Task: estimate the DFT-r2SCAN result for the (110) FeNi3Be2 surface [P4/mmm, tetragonal].
Answer: work function 4.85 eV

Q: What does DFT-r2SCAN give for MnFeAl [Pnma]?
A: The shear modulus is 72 GPa and the Young's modulus is 181 GPa.

Q: What does DFT-r2SCAN give for Li2TiN2 [P-3m1, trigonal]?
A: The volume is 8.7 Å³/atom.

Task: estimate the r2SCAN+rVV10 result for YTiSi [P4/nmm, tetragonal] (no spin).
Answer: volume 20.4 Å³/atom

Q: What does RPBE give for the (100) surface of Pd4Cu3Sb [Pmma] (remark: on the PdCu side of (100), next to Cu and Pd)?
A: The barrier to splitting gaseous O2 in RPBE is 0.08 eV, the barrier to splitting adsorbed O2 in RPBE is 0.37 eV, the transition-state energy for splitting O2 in RPBE is 0.07 eV and the energy of O2's fragments side by side in RPBE is -1.48 eV.

Q: What does the study of a defect (r2SCAN, against HSE06's band edges) give for an interstitial nickel atom (Ni_i) in fergusonite lutetium orthoniobate [C2/c, monoclinic]?
A: The defect's formation energy in mid-gap, under the growth that favours it is 1.52 eV and the interstitial's formation energy in mid-gap, from its element is 1.52 eV.

Q: What does DFT-r2SCAN give for LaBi3S6 [P2_1/m, monoclinic]?
A: The formation energy is -0.94 eV/atom.

Task: estimate the PBE0 result for ZnInAlO4 [Cmcm, orthorhombic].
Answer: calculated least direct gap 4.26 eV, density 5.59 g/cm³ and energy above competing phases 94 meV/atom

Task: estimate the r2SCAN+rVV10 result for Ba11In6O3 [I4/mcm, tetragonal].
Answer: density 5.68 g/cm³, energy above competing phases -6 meV/atom, cohesive energy 3.69 eV/atom and states at Fermi level 0.63 per eV per atom

Q: What does DFT-r2SCAN give for the (210) surface of InGaN2 [Pna21]?
A: The surface energy is 1.68 J/m2.

Q: What does the study of a defect (r2SCAN, against HSE06's band edges) give for an interstitial nitrogen atom (N_i) in CoSbS (cobalt sulfoantimonide) [P2_13, cubic]?
A: The defect's formation energy in mid-gap, under the growth that favours it is 3.73 eV and the interstitial's formation energy in mid-gap, from its element is 2.70 eV.

Q: What does B3LYP give for Cd11Ga(CN2)12 [C2/m]?
A: The formation energy is 0.12 eV/atom.

Q: What does DD-r2SCANH give for Sc2TiO5 [Cmc2_1, orthorhombic]?
A: The excess of the least direct gap over the band gap by DD-r2SCANH is 0.04 eV.

Q: What does DFT-r2SCAN give for Ga2TeSe2 [I4_1md, tetragonal]?
A: The electronic permittivity by r2SCAN is 6.44.

Task: estimate the DFT-r2SCAN result for Hf2In2AlC4 [P6_3/mmc, hexagonal].
Answer: volume 13.9 Å³/atom

Q: What does DFT-r2SCAN give for the (211) surface of TaGa [P4/mmm]?
A: The surface energy is 1.86 J/m2.

Q: What does DFT-r2SCAN give for Na3CuI4 [Pmn2_1, orthorhombic]?
A: The depth of the self-trapped hole's level is 0.71 eV and the hole self-trapping energy is 0.32 eV.

Task: estimate the DFT-r2SCAN result for the (11-1) WMn8Ni9Al18 surface [C2/m, monoclinic].
Answer: work function 4.74 eV

Q: What does DFT-r2SCAN give for monoclinic rubidium tantalate?
A: The volume is 16.7 Å³/atom.
In the lab, RbTaO3 (C2/m) shows a volume of 16.53 Å³/atom (diffraction).

Task: estimate the r2SCAN+rVV10 result for La16MgPd15Sb32 [I-42m, tetragonal].
Answer: formation energy -0.99 eV/atom

Task: estimate the DFT-PBEsol result for the (031) CuAl7Ti8N16 surface [P-1, triclinic].
Answer: surface energy 1.39 J/m2

Task: estimate the DFT-r2SCAN result for the (10-14) CaHfAs2 surface [R-3m, rhombohedral].
Answer: surface energy 0.65 J/m2

Q: What does DFT-HSE06 give for SiTeS [P2_1/c, monoclinic]?
A: The calculated least direct gap is 2.80 eV.

Task: estimate the DFT-r2SCAN result for a neutral nitrogen vacancy defect (Vac_N) in GaAl2N3 [Cmc2_1, orthorhombic] (N-rich).
Answer: formation energy 5.18 eV